Computed values

| crystal | space group | case | method | remark | result | expt. |
|---|---|---|---|---|---|---|
| Ga8PAs7 | Pm | - | PBE+D3(BJ) | - | calculated widest DOS gap near the Fermi level E_F 0.529 eV; calculated E_gap (HOMO-LUMO) 0.529 eV | - |
| TiSn3S5Se3 | P3m1 | point defect O_i^0, simulation box of 36 atoms | r²SCAN+rVV10 | - | calculated widest DOS gap near the Fermi level E_F 0.698 eV; calculated E_gap (HOMO-LUMO) 0.698 eV | - |
| BN | I-4m2 | point defect Si_B, doped with 12.5% silicon and biaxially strained by -2% in the (001) plane | r2SCAN | - | calculated widest DOS gap near the Fermi level E_F 3.870 eV; calculated E_gap (HOMO-LUMO) 0.000 eV | undoped BN (hexagonal, P63/mmc): band gap = 6.4 eV (approximate) |
| Li4Nb3Mn3Te2O16 | Cm | - | PBE0 | not the ground state | calculated widest DOS gap near the Fermi level E_F 2.465 eV; calculated E_gap (HOMO-LUMO) 2.465 eV; largest atomic spin magnetic moment 4.162 μ_B | - |
| ordered Zr0.25Hf0.75O2 | P2/m | - | HSE06+D3(BJ) | - | calculated widest DOS gap near the Fermi level E_F 5.437 eV; calculated E_gap (HOMO-LUMO) 5.437 eV | - |
| molybdenum telluride (MoTe2) | - | point defect Sb_Te in a sheet, 1 out of 24 | PBEsol | - | calculated widest DOS gap near the Fermi level E_F 1.083 eV; calculated E_gap (HOMO-LUMO) 0.000 eV | - |
| ordered SnS1.5Se0.5 | P3m1 | - | r²SCANh | - | calculated widest DOS gap near the Fermi level E_F 1.404 eV; calculated E_gap (HOMO-LUMO) 1.404 eV | - |
| ordered Ga0.5Al0.5N | Cm | point defect Ge_Ga (site 3 of 3), 1 out of 9 | PBE | - | calculated widest DOS gap near the Fermi level E_F 2.595 eV; calculated E_gap (HOMO-LUMO) 0.000 eV | - |
| HfZrGe2O8 | I-4 | - | PBE0@PBE | - | calculated widest DOS gap near the Fermi level E_F 6.649 eV; calculated E_gap (HOMO-LUMO) 6.649 eV | - |
| barium lanthanum tantalum oxide (Ba2LaTaO6) | R-3 | point defect V_O^0, simulation box of 30 atoms | RPBE | - | calculated widest DOS gap near the Fermi level E_F 2.716 eV; calculated E_gap (HOMO-LUMO) 0.283 eV | - |
| Mo2SSe2Te | P3m1 | - | r²SCAN+rVV10 | - | calculated widest DOS gap near the Fermi level E_F 0.490 eV; calculated E_gap (HOMO-LUMO) 0.490 eV | - |
| ordered In0.5Al0.5Sb | P3m1 | point defect Al_In^0, simulation box of 36 atoms | PBEsol | - | calculated widest DOS gap near the Fermi level E_F 0.464 eV; calculated E_gap (HOMO-LUMO) 0.464 eV | - |
| SnGeSeTe | R3m | - | HSE06@PBE | - | calculated widest DOS gap near the Fermi level E_F 0.268 eV; calculated E_gap (HOMO-LUMO) 0.268 eV | - |
| sodium tantalum niobium oxide (Na2TaNbO6) | R3 | point defect V_O^0 (site 2 of 2), simulation box of 40 atoms | PBEsol | doubtful: the moment doesn't fit the electron count, so bands are partly filled on this k-mesh | calculated widest DOS gap near the Fermi level E_F 1.931 eV; calculated E_gap (HOMO-LUMO) 0.000 eV | - |
| ZrO2 | P42/nmc | F substituting for O, 1 in 16 | PBEsol | - | calculated widest DOS gap near the Fermi level E_F 3.944 eV; calculated E_gap (HOMO-LUMO) 0.000 eV | undoped ZrO2 (tetragonal, P42/nmc): band gap = 5.8 eV |
| W3MoSe6Te2 | P3m1 | point defect Te_Se^0 (site 3 of 6), simulation box of 36 atoms | PBE0@PBE | - | calculated widest DOS gap near the Fermi level E_F 1.499 eV; calculated E_gap (HOMO-LUMO) 1.499 eV | - |
| In4TeSe2S | P3m1 | neutral Se vacancy (site 1 of 2), 32-atom cell | LDA | - | calculated widest DOS gap near the Fermi level E_F 0.240 eV; calculated E_gap (HOMO-LUMO) 0.240 eV | - |
| GeSi3 | P3m1 | - | HSE06 | - | calculated widest DOS gap near the Fermi level E_F 1.117 eV; calculated E_gap (HOMO-LUMO) 1.117 eV | - |
| PbCdI4 | P3m1 | - | PBE0 | - | calculated widest DOS gap near the Fermi level E_F 3.352 eV; calculated E_gap (HOMO-LUMO) 3.352 eV | - |
| ordered In0.5Ga1.5O3 | R3 | - | SCAN | - | calculated widest DOS gap near the Fermi level E_F 2.719 eV; calculated E_gap (HOMO-LUMO) 2.719 eV | In0.5Ga1.5O3 (alloy): band gap = 4.55 eV (film) |
| ordered In0.5Ga0.5S | P-6m2 | - | HSE06 | - | calculated widest DOS gap near the Fermi level E_F 1.916 eV; calculated E_gap (HOMO-LUMO) 1.916 eV | - |
| strontium lead titanium oxide (SrPbTi2O6) | I4mm | - | HSE06 | - | calculated widest DOS gap near the Fermi level E_F 3.304 eV; calculated E_gap (HOMO-LUMO) 3.304 eV | Pb0.5Sr0.5TiO3 (alloy): optical gap = 3.55 eV (film) |
| magnesium cadmium zinc selenide (MgCd4ZnSe6) | Cm | - | PBEsol | - | calculated widest DOS gap near the Fermi level E_F 0.862 eV; calculated E_gap (HOMO-LUMO) 0.862 eV | - |
| SnZrS2Se2 | P3m1 | - | HSE06 | - | calculated widest DOS gap near the Fermi level E_F 1.292 eV; calculated E_gap (HOMO-LUMO) 1.292 eV | - |
| TiSiC2 | R3m | point defect Zr_Ti, 1 in every 16, with -1% equibiaxial strain parallel to (0001) in the ordered crystal's frame | HSE06 | - | calculated widest DOS gap near the Fermi level E_F 2.068 eV; calculated E_gap (HOMO-LUMO) 2.068 eV | - |
| Cd3HgS3Se | P3m1 | - | HSE06@PBE | - | calculated widest DOS gap near the Fermi level E_F 1.171 eV; calculated E_gap (HOMO-LUMO) 1.171 eV | - |
| Pb2CuTeO6 | I4/m | point defect F_O (1-fold site), 1 out of 30 | HSE06 | - | calculated widest DOS gap near the Fermi level E_F 1.903 eV; calculated E_gap (HOMO-LUMO) 0.129 eV; total magnetic moment per cell 4 μ_B; largest atomic spin magnetic moment 0.764 μ_B | - |
| In2S3 | R-3c | neutral Cu interstitial, 30-atom cell | PBEsol+D3 | - | calculated widest DOS gap near the Fermi level E_F 0.383 eV; calculated E_gap (HOMO-LUMO) 0.000 eV | undoped In2S3 (β, I41/amd): band gap = 2.0 eV |
| potassium palladium carbide (K2PdC2) | P-3m1 | point defect V_Pd^0, simulation box of 30 atoms | HSE06@PBE | - | calculated widest DOS gap near the Fermi level E_F 2.578 eV; calculated E_gap (HOMO-LUMO) 2.578 eV | K2PdC2 (P-3m1): optical gap = 2.55 eV (at the absorption edge's inflection point, at an unstated temperature, by diffuse reflectance, on a powder) |
| magnesium aluminum hafnium oxide (MgAl2HfO6) | Imm2 | - | HSE06@PBE | - | calculated widest DOS gap near the Fermi level E_F 5.687 eV; calculated E_gap (HOMO-LUMO) 5.687 eV | - |
| ordered Cd0.75Hg0.25Te | P-43m | - | PBE0@PBE | - | calculated widest DOS gap near the Fermi level E_F 1.848 eV; calculated E_gap (HOMO-LUMO) 1.848 eV | Cd0.75Hg0.25Te (alloy, F-43m): optical gap = 1.15 eV (film, electrodeposited as x = 0.72, annealed at 300 C with Hg loss, optical absorption) |
| HfZrO4 | P-4m2 | Si substituting for Hf, 1 in 4 | RPBE | - | calculated widest DOS gap near the Fermi level E_F 3.706 eV; calculated E_gap (HOMO-LUMO) 3.706 eV | - |